compound  symmetry  case  measured  theory  calculated Eg (direct) [eV]
orthorhombic CdZn2S2Se  Imm2, #44  (100) facet, 6.0 Å thick  -  DFT (PBE)  1.863
orthorhombic YScInN3  Imm2, #44  (010) facet, 4.7 Å thick  -  HSE03  2.394
rock-salt lithium chloride  -  (001) facet, 15.4 Å thick  bulk LiCl (NaCl structure, Fm-3m): band gap = 9.4 eV  HSE06@PBE  7.143
tetragonal CdIn2Se4 (cadmium indium selenide)  I-42m, #121  -  CdIn2Se4 (β): smallest direct gap = 1.49 eV (300 K, absorption)  DFT (PBE)  0.815
tetragonal LiBeAs  P4/nmm, #129  (001) facet, 18.2 Å thick  -  DFT (PBEsol)  1.056
CsGaS2-mC16  -  -  -  DFT (r2SCAN)  3.533
hexagonal Ga2TeSe  P6_3mc, #186  freestanding sheet, 3-layer  GaTe0.5Se0.5 (alloy, monoclinic, C2/m): band gap = 1.8 eV (nanostructure, photoluminescence)  HSE06@PBE  1.344
m-hafnium(IV) oxide  -  -  smallest direct gap = 5.61 eV (monoclinic, powder, 300 K, diffuse reflectance)  DFT (PBEsol)  4.131